1. TaHfC₂ in P4/mmm, #123: PBE second-order elastic constant C33 638.5 GPa, second-order elastic constant C44 186.8 GPa, ν_VRH 0.202, longitudinal sound velocity vl (polycrystalline) 6.465 km s⁻¹, shear sound speed (polycrystalline) 3.952 km s⁻¹, Debye temperature from elastic constants 570.5 K
2. B2 AlNi in Pm-3m, #221: PBE N(E) within ~0.2 eV of EF 0.428 states/eV per atom, Fermi-surface average of vF 7.206 10⁵ m/s, Voigt–Reuss–Hill shear modulus 69.31 GPa, isotropic Young's modulus in the Voigt–Reuss–Hill (VRH) scheme 181.3 GPa, second-order elastic constant C11 198.7 GPa, second-order elastic constant C12 136.6 GPa [lab value: shear modulus = 71.5 GPa (polycrystal, 295 K), Young's modulus = 206 GPa (B2), C11 = 212 GPa (B2, single crystal, 298 K), C12 = 135.4 GPa (single crystal)]